{"compound": "InGa3N4", "space_group": "Pmn21", "method": "r2SCAN+rVV10", "calculated min. direct gap [eV]": 1.378, "expt.": "In0.25Ga0.75N (alloy, wurtzite, P63mc): band gap 2.71 eV (film, spectroscopic ellipsometry)"}
{"compound": "BiAgSeTe", "space_group": "R3m, #160", "method": "PBE", "calculated min. direct gap [eV]": 0.916}
{"compound": "Ge3SnTi2O9", "space_group": "P4/mmm, #123", "method": "LAK", "calculated min. direct gap [eV]": 2.570}
{"compound": "AlGa2N3", "space_group": "R3, #146", "method": "PBE+D3(BJ)", "calculated min. direct gap [eV]": 2.550, "expt.": "AlGa2N3 (alloy, P63mc): band gap 4.09 eV (film, photoluminescence peak)"}
{"compound": "TaKO3", "space_group": "Amm2, #38", "method": "r2SCAN", "calculated min. direct gap [eV]": 3.301, "expt.": "TaKO3 (Pm-3m): smallest direct gap 4.35 eV (single crystal, spectroscopic ellipsometry)"}
{"compound": "Pb6SSe2Te3", "space_group": "C2/m, #12", "method": "LDA", "calculated min. direct gap [eV]": 0.404}
{"compound": "InGaN2", "space_group": "R3m", "method": "mBJ", "calculated min. direct gap [eV]": 1.044, "expt.": "In0.5Ga0.5N (alloy, wurtzite, P63mc): band gap 1.75 eV (film, 295 K, optical absorption)"}
{"compound": "Sr3Zr2SnO9", "space_group": "P4/mmm", "method": "r2SCAN", "calculated min. direct gap [eV]": 4.036}
{"compound": "TaScO4", "space_group": "I-4m2, #119", "system": "-1.5% uniaxial strain along [100]", "method": "GLLB-SC", "calculated min. direct gap [eV]": 5.484}
{"compound": "AlGaB2As4", "space_group": "P-42m", "system": "on the lattice of AlGaB2P4", "method": "LDA", "calculated min. direct gap [eV]": 0.476}
{"compound": "ZnK4As2", "space_group": "C222_1, #20", "method": "HSE06@PBE", "calculated min. direct gap [eV]": 1.481}
{"compound": "Zn3CdS2Te2", "space_group": "Cmm2, #35", "system": "+1% uniaxial strain along [001]", "method": "r2SCAN", "calculated min. direct gap [eV]": 1.142}